r2SCAN+D3(BJ) run on Ga2AlN2Sb in P63mc finished: cell volume per atom = 16 Å³ per atom
PET-OMAD-S (machine-learned potential) run on monoclinic SrCaPtCuAl₄ in C2, atomic ordering with C2 symmetry finished: cell volume per atom = 20 Å³ per atom
r2SCAN+D3(BJ) run on triclinic C₁₄H₄S₁₂ in P1̄, under uniaxial strain of +3% in the [010] direction (remark: doubtful: the cells may differ in a second way, such as a distortion that only some of them made, so their differences needn't come from the stated change) finished: cell volume per atom = 15 Å³ per atom; vs lab value: unstrained C14H4S12 (P-1): volume = 15.67 Å³/atom (292 K, diffraction)
rev-vdW-DF2 run on orthorhombic WS₃ in Pbcn, 1.5 GPa finished: cell volume per atom = 23 Å³ per atom
r2SCAN run on HfVCr2N2 in Amm2 (remark: doubtful) finished: cell volume per atom = 12 Å³ per atom
PET-MAD-S 1.6 (machine-learned potential) run on rhombohedral P₁₃C₂ in R3̄m finished: cell volume per atom = 18 Å³ per atom
r2SCAN+SOC run on trigonal ordered Ta₀.₂₅Nb₁.₇₅N in P3m1 finished: cell volume per atom = 14 Å³ per atom
PBEsol run on Fe3GaTl2 in P4/mmm finished: cell volume per atom = 15 Å³ per atom
LDA run on tetragonal Ta₂B in I4/mcm finished: cell volume per atom = 13 Å³ per atom; vs lab value: volume = 13.56 Å³/atom (diffraction)
r2SCAN+rVV10 run on CuWS2Se2 in P-3m1 finished: cell volume per atom = 18 Å³ per atom
PET-MAD-S 1.6 (machine-learned potential) run on monoclinic Ba₂Sr₄N₃H₃ in C2/m, ε_biax = +1.5% in the (010) plane finished: cell volume per atom = 21 Å³ per atom
MS-PBEl run on monoclinic Ag₄Pb in C2/m (remark: doubtful: the cells may differ in a second way, such as a distortion that only some of them made, so their differences needn't come from the stated change) finished: cell volume per atom = 19 Å³ per atom
rev-vdW-DF2 run on beta-PbO in Pbcm, -0.8% uniaxial strain along [001] finished: cell volume per atom = 20 Å³ per atom; vs lab value: unstrained PbO (Pbcm): volume = 19.30 Å³/atom (diffraction)
PET-MAD-S 1.6 (machine-learned potential) run on rhombohedral Pd₂CuSn₄ in R3̄m finished: cell volume per atom = 21 Å³ per atom
r2SCAN+rVV10 run on orthorhombic ordered W₀.₇₅Mo₀.₂₅S₂ in Imm2, 8 GPa finished: cell volume per atom = 16 Å³ per atom
PBEsol run on tetragonal Cu₈Pb in I4/mmm finished: cell volume per atom = 13 Å³ per atom
PBEsol run on cubic Nb₆InSn in Pm3̄ finished: cell volume per atom = 18 Å³ per atom
PBEsol run on rhombohedral ordered Mg₀.₂Cd₀.₈S₀.₈Te₀.₂ in R3m finished: cell volume per atom = 26 Å³ per atom
rev-vdW-DF2 run on rhombohedral P₈S₉ in R3̄m finished: cell volume per atom = 18 Å³ per atom
PBEsol run on tetragonal Cr₂Co₃ in I4/mmm, 20 GPa finished: cell volume per atom = 10 Å³ per atom
r2SCAN+D3(BJ) run on triclinic C₁₂H₁₂Br₄CuN₂ in P1̄ finished: cell volume per atom = 12 Å³ per atom; vs lab value: volume = 12.62 Å³/atom (120 K, diffraction)
rVV10 run on triclinic C₁₀H₁₂N₂O₈S₂ in P1̄, ε_biax = +2% in the (001) plane finished: cell volume per atom = 10 Å³ per atom; vs lab value: unstrained C10H12N2O8S2 (P-1): volume = 10.53 Å³/atom (diffraction)
r2SCAN run on karrooite (MgTi₂O₅) in Cmcm finished: cell volume per atom = 11 Å³ per atom; vs lab value: volume = 11.37 Å³/atom (diffraction)
r2SCAN run on MnAu3 in Pm-3m (remark: not the ground state) finished: cell volume per atom = 17 Å³ per atom
SOGGA run on CoPt4Fe3 in I4/mmm (remark: not the ground state; doubtful: the cells may be in different spin or electronic states, so their differences needn't come from the stated change) finished: cell volume per atom = 13 Å³ per atom
WC run on La2Ag2AlInGa4 in Pmm2 finished: cell volume per atom = 21 Å³ per atom
PBEsol run on A15 V₃Ir, ε_biax = -2.4% in the (110) plane finished: cell volume per atom = 13 Å³ per atom; vs lab value: unstrained V3Ir (Pm-3n): volume = 13.70 Å³/atom (diffraction)
PBEsol run on orthorhombic CaPdAgSn₂ in F222, atomic ordering with F222 symmetry finished: cell volume per atom = 23 Å³ per atom
TM run on rhombohedral In₇P₂As₄Sb in R3m, 4 GPa finished: cell volume per atom = 27 Å³ per atom
PET-MAD-S 1.6 (machine-learned potential) run on tetragonal PdNiInSn in P4mm, under uniaxial strain of -2.4% in the [001] direction finished: cell volume per atom = 17 Å³ per atom
r2SCAN run on rhombohedral Ge₂Si₃C₂ in R3m, 4.5 GPa finished: cell volume per atom = 14 Å³ per atom
HSE06 run on orthorhombic AgCuAl₂Se₄ in Amm2 finished: cell volume per atom = 23 Å³ per atom